First-principles data

* TaRuSi (space group Ima2), -1% biaxial strain in the (001) plane: SevenNet-0 (machine-learned potential) ΔE vs. the undeformed cell 1.957 meV/atom, mean in-plane normal stress in the tension-positive convention -2.112 GPa
* In2AlAs3 (space group P-3m1): PET-OMAD-S (machine-learned potential) (remark: without LO-TO splitting) top zone-centre optical mode 207 1/cm
* ordered Cd0.25Zn0.75Se (space group Pmm2): HSE06@PBE calculated minimum direct band gap 1.774 eV; vs lab value: Cd0.25Zn0.75Se (alloy, F-43m): band gap = 2.46 eV (film, 15 K, photoluminescence)
* Ti2MoRu3 (space group P4/mmm): DFT (PBEsol) bulk resistivity × MFP, c direction 15.71 10⁻¹⁶ Ω m²
* NiO (nickel(II) oxide) (space group R-3m): rigid-ion Morse (force field) bulk modulus K 193 GPa; vs lab value: bulk modulus = 173.3 GPa (trigonal, single crystal, 296 K, adiabatic, Hill average, ultrasonic pulse)
* Co8GeN (space group P-42m): PET-OMat-S (machine-learned potential) ΔE_f 0.30 eV atom⁻¹
* kyanite (Al2SiO5), +3% strain along [001], no Poisson relaxation: DFT (PBE) calculated bandgap energy 5.06 eV; vs lab value: unstrained Al2SiO5 (kyanite, P-1): band gap = 9.4 eV (300 K, normal-incidence specular reflectance)
* Rb3K3Au2O2 (space group P-4m2), uniaxial strain ε = +1.2% along [110]: revPBE+D3(BJ) calculated minimum direct band gap 0.291 eV
* Sc4HfGeSi2O14 (space group Cm): WC calculated bandgap energy 4.29 eV
* antiperovskite ZnCo3C: PET-OMat-S (machine-learned potential) mean atomic volume 10.4 Å³ per atom
* HfRuN2 (space group P3m1), on the lattice of HfNbN2: RPBE average band velocity magnitude at E_F 2.369 10⁵ m/s
* L12 PdCu3 (space group Pm-3m): PET-MAD-S 1.6 (machine-learned potential) isotropic aggregate V_P 4.586 km/s, transverse wave speed c_T in a polycrystalline solid 2.337 km/s, Debye temperature from elastic constants 337.2 K; vs lab value: PdCu3 (disordered fcc (A1), Fm-3m): Debye temperature = 323 K (calorimetric)
* TaNiAl2 (space group I-4m2), uniaxial strain ε = -4.5% along [001]: SCAN calculated bandgap energy 0.00 eV
* Hf2ZrSe4Te2 (space group C2/m), +3.6% biaxial strain in the (100) plane: PBE+D3(BJ) (remark: doubtful) mean density of states in a window of roughly ±0.2 eV centred on E_F 0.111 states/eV per atom
* ordered Hf0.5Zr0.5S2, nanosheet, +1.2% uniaxial strain along the shortest lattice vector: DFT-LDA calculated bandgap energy 1.09 eV
* ordered Ge0.75Si0.25 (space group P-6m2), +3% strain along [0001], no Poisson relaxation: PET-OMAD-S (machine-learned potential) ΔE vs. the undeformed cell 8.568 meV/atom, σ (uniaxial, tension positive) 4.052 GPa
* ordered Mg0.5Zn0.5O (space group Cm): rigid-ion Morse (force field) mean atomic volume 11.8 Å³ per atom
* Sr2PbSnF8 (space group P4mm): PBE+D3(BJ) mean atomic volume 16.4 Å³ per atom
* AgTe2Se (space group I4/mmm): DFT (r2SCAN) mean atomic volume 25.9 Å³ per atom
* simple cubic tin: MS2 (remark: doubtful) average band velocity magnitude at E_F 13.11 10⁵ m/s
* Ga2AlSb3 (space group I-4m2): revPBE ΔE_f -0.19 eV atom⁻¹
* Na2Hg2CTe (space group P-6m2), cell parameters taken from Na2Hg2CSe: DFT-LDA (remark: doubtful) mean density of states in a window of roughly ±0.2 eV centred on E_F 0.223 states/eV per atom
* NbSnSe4 (space group P-3m1): PBE+D3(BJ) mass per unit volume 6.310 g/cm³, mean distance to the closest neighbouring atom 2.659 Å, unit cell dimension a 3.647 Å, cell length c 12.05 Å, average distance from the Nb site to its 6 nearest neighbors 2.636 Å
* Sc2O2Te (space group I4/mmm): DFT (PBE) mean atomic volume 16.4 Å³ per atom
* ZnS (space group P63/mmc), started as P63/mmc: PBE+D3(BJ) mean atomic volume 21.9 Å³ per atom; vs lab value: ZnS (4-layer polytype, P63mc): volume = 19.81 Å³/atom (diffraction)
* AlZn (space group Pmma): DFT (PBE) (remark: without LO-TO splitting) top zone-centre optical mode 260 1/cm
* LiIrAu (space group Imma): BLYP calculated bandgap energy 0.00 eV
* NbZrCrN3 (space group I4mm), -0.5% biaxial strain in the (001) plane: PET-OMat-S (machine-learned potential) mean atomic volume 10.8 Å³ per atom
* 1T-niobium diselenide: PBE+D3(BJ) lowest q = 0 optical phonon frequency ν_opt (minus sign if imaginary) 150.0 1/cm
* GeAsSe, nanosheet: DFT (PBEsol) E_vac − E_VBM 5.68 eV
* Nb (niobium metal): MACE-MPA-0 (machine-learned potential) mean atomic volume 18.2 Å³ per atom; vs lab value: volume = 18.56 Å³/atom (diffraction)
* Ti5Ge3 (space group P63/mcm), (11-20) in-plane biaxial strain of -3%: DFT (PBEsol) mean in-plane normal stress in the tension-positive convention -9.255 GPa